[DD-RSH-CAM] MgPb3Sn2Te6 in P-1: theoretical maximum gap around the Fermi energy = 0.759 eV, theoretical HOMO-LUMO gap = 0.759 eV
[HSE12s] YFBr2, atomically thin sheet: theoretical maximum gap around the Fermi energy = 5.127 eV, theoretical HOMO-LUMO gap = 5.127 eV
[HSE06] AgAlS2 in P3m1: theoretical maximum gap around the Fermi energy = 2.849 eV, theoretical HOMO-LUMO gap = 2.849 eV; vs experiment: AgAlS2 (chalcopyrite, I-42d): band gap 3.13 eV
[HSE06] Al6PAs5 in C222: theoretical maximum gap around the Fermi energy = 2.027 eV, theoretical HOMO-LUMO gap = 2.027 eV
[PBEsol] ordered Si0.5Ge0.5 in R3m: theoretical maximum gap around the Fermi energy = 0.349 eV, theoretical HOMO-LUMO gap = 0.349 eV; vs experiment: Si0.5Ge0.5 (alloy, amorphous): optical gap 1.45 eV (film, hydrogenated a-Si,Ge:H, about 50 at.% Ge, glow discharge, Tauc plot)
[MS2] germanium dioxide (GeO2) in I-4: theoretical maximum gap around the Fermi energy = 4.198 eV, theoretical HOMO-LUMO gap = 4.198 eV; vs experiment: GeO2 (rutile, P42/mnm): band gap 4.68 eV
[DD-RSH-CAM] ordered Cd0.5Hg0.5C2N2S2 in I-4, P atom occupying a S lattice site (P_S), P doping level: 12.5% (remark: doubtful): theoretical maximum gap around the Fermi energy = 3.226 eV; vs experiment: undoped Cd0.5Hg0.5C2N2S2 (I-4): band gap 3.27 eV
[HSE06] RhSi3As2 in P1 (remark: doubtful: the k-points may have missed a band edge, or a crossing of bands): theoretical maximum gap around the Fermi energy = 1.054 eV, theoretical HOMO-LUMO gap = 1.054 eV